When monoclinic gallium sesquioxide is calculated with r2SCAN, from the elastic constants, the polycrystalline longitudinal sound velocity is 6.98 km s⁻¹, the S-wave velocity VS of the polycrystalline aggregate is 3.66 km s⁻¹ and the elastic Debye temperature is 549 K. In experiments on Ga2O3 (C2/m), the Debye temperature is 738 K.
We ran rev-vdW-DF2 on GaPtSr2 [Amm2] and found that its total magnetic moment per atom is 0.0 μ_B/atom.
When Ba2RhCu [P63/mmc] is calculated with isotropic Eliashberg theory in r2SCAN, the isotropic Migdal–Eliashberg critical temperature is 0.0 K.
We ran G0W0 from r2SCAN (with r2SCAN's spin-orbit coupling added) on Zn5TeSe4 [I-4m2] and found that its minimum vertical band gap from one-shot GW with spin-orbit coupling is 2.22 eV and its calculated G₀W₀+SOC gap difference Eg(direct) − Eg(fundamental) is 0.00 eV.
When half-Heusler MgNiSb [F-43m] is calculated with DFT-r2SCAN, the ρ is 6.19 g/cm³, the energy above the convex hull of competing phases is -50 meV per atom, the cohesive energy Ec is 3.41 eV per atom and the DOS at EF is 0.48 per eV per atom.
When Bi2O5Sr2 [P21/m] is calculated with r2SCANh, the volume is 19 A^3/atom.
We ran r2SCAN+rVV10 on CoSb2Ti4 [I4/mcm] and found that its volume is 18 A^3/atom.
When Al2HfF6 [P-3m1] is calculated with HSE06+D3, the calculated Eg is 0.0 eV.
We ran r2SCAN+U on the (010) surface of LiMnAsO4 [Pnma] and found that its surface energy σ is 0.8 J/m^2.
We ran the Boltzmann equation for a metal (on r2SCAN's electron-phonon coupling, with PBEsol's spin-orbit correction) on HgReTi2 [P4/mmm] and found that its electron mean free path λ at 300 K (r2SCAN, with any SOC correction) is 4.4 nm, its phonon-limited electrical resistivity at 300 K is 32.88 μΩ-cm, its r2SCAN resistivity of a square wire of width 8 nm at 300 K, including any spin-orbit correction is 42.5 μΩ-cm, its Drude relaxation time at 300 K (r2SCAN, with any spin-orbit correction) is 10.9 fs, its ratio of worst-direction to best-direction resistivity in r2SCAN, after any SOC correction is 1.09 and its minimum over directions of the phonon-limited resistivity ρ at 300 K (r2SCAN, with SOC correction if any) is 31.95 μΩ-cm.
We ran HSE06's gap, shifted by Allen-Heine-Cardona theory (r2SCAN) and a learned potential's expansion (of a structure that only it relaxed) on xenotime-type scandium orthoarsenate and found that its band gap at 300 K using r2SCAN phonons is 5.20 eV.
When a (210)-oriented As2InTe surface [P4/mmm] is calculated with r2SCAN+rVV10 (remark: perhaps lowered by a distortion), the surface energy σ is 0.2 J/m^2.
When O5PSb [C2/c] is calculated with DFT-r2SCAN, the volume is 12 A^3/atom. When it is measured, the volume is 12.35 Å³/atom (diffraction).
When GaSc [Cmcm] is calculated with DFT-r2SCAN, the ρ is 4.78 g/cm³, the energy above the convex hull of competing phases is -35 meV per atom, the cohesive energy Ec is 4.12 eV per atom and the DOS at EF is 0.65 per eV per atom.
When Hf4N5Sc [I4/m] is calculated with the Boltzmann equation for a metal (on r2SCAN's electron-phonon coupling, with PBEsol's spin-orbit correction), the electron mean free path λ at 300 K (r2SCAN, with any SOC correction) is 6.0 nm, the r2SCAN electron-phonon resistivity at 300 K, SOC-corrected where applicable is 14.64 μΩ-cm, the r2SCAN resistivity of a square wire of width 8 nm at 300 K, including any spin-orbit correction is 20.1 μΩ-cm, the Drude relaxation time at 300 K is 5.56 fs, the ratio of worst-direction to best-direction resistivity in r2SCAN, after any SOC correction is 1.13 and the minimum over directions of the phonon-limited resistivity ρ at 300 K (r2SCAN, with SOC correction if any) is 13.53 μΩ-cm.
We ran DFT-r2SCAN on SeSi2Te [R-3m] and found that its ρ is 4.92 g/cm³, its energy above the convex hull of competing phases is 484 meV per atom, its cohesive energy Ec is 3.30 eV per atom and its DOS at EF is 0.08 per eV per atom.
When Cu4Si2Y [Cmmm] is calculated with Meep, on r2SCAN, the wire-grid polarizer extinction ratio at 365 nm is 26.2 dB and the pass-axis transmittance of the wire grid at 365 nm is 65 %.
When Cs2PdAg2 [Immm] is calculated with DFT-r2SCAN, the shear modulus is 12 GPa and the Young modulus is 31 GPa.
We ran DFT-r2SCAN on a (21-30)-oriented N6W5 surface [P63/mcm] and found that its surface energy σ is 3.0 J/m^2.
We ran r2SCAN+rVV10 on chalcopyrite copper aluminium ditelluride and found that its lattice thermal conductivity along the a axis at 300 K from the Boltzmann transport equation with r2SCAN is 11.06 W/mK, its r2SCAN lattice thermal conductivity κL in the b direction at 300 K from the phonon Boltzmann equation is 11.06 W/mK, its lattice thermal conductivity along the c axis at 300 K (BTE, r2SCAN) is 10.71 W/mK, its mean free path above which phonons carry half of the heat at 300 K (Boltzmann transport, r²SCAN) is 198.5 nm, its isotope-pure κph at T = 300 K, averaged over directions (BTE, r2SCAN) is 11.20 W/mK and its four-phonon scattering fraction for heat-carrying modes at 300 K from the Boltzmann transport equation with r2SCAN is 17.0 %. Measurements on it find a thermal conductivity of 5.6 W/(m K) (300 K, less the electrons' part) and a thermal conductivity of 0.032 W/(cm K), or 3.2 W/(m K) (chalcopyrite).
When Sc3P2 [Pnma] is calculated with DFT-r2SCAN, the total magnetic moment per atom is 0.0 μ_B/atom.
When BiSc4Te3 [Cmmm] is calculated with r2SCAN+rVV10, the bulk elastic modulus is 68 GPa.
When BaCa2MgO8Si2 [P-3] is calculated with DFT-r2SCAN, the high-frequency dielectric constant ε∞ (r2SCAN) is 3.14.
We ran r2SCAN+rVV10 on N4Sr4Ti [P-1] and found that its ρ is 4.61 g/cm³, its energy above the convex hull of competing phases is -9 meV per atom and its cohesive energy Ec is 4.75 eV per atom.